First-principles data

PBEsol gives MgO (Fm-3m) (at 5 GPa) a mean atomic volume of 9.1 Å3/atom. Experimentally, MgO (Fm-3m) at ambient pressure has a volume of 9.34 Å³/atom (diffraction).
PBEsol gives tetragonal BaPbZr2O6 (P4/mmm) (uniaxial strain ∥ [001]: +1.6%) a mean atomic volume of 14.6 Å3/atom.
SevenNet-l3i5+D3(BJ) (machine-learned potential) predicts that tetragonal ZnSn3O4 (I4mm) has a mean atomic volume of 17.3 Å3/atom.
MACE-MPA-0 (machine-learned potential) gives tetragonal TiVO4 (I-4m2) (ε_biax = -3% in the (110) plane) a strain energy of 13.76 meV per atom and a mean in-plane normal stress in the tension-positive convention of -6.448 GPa.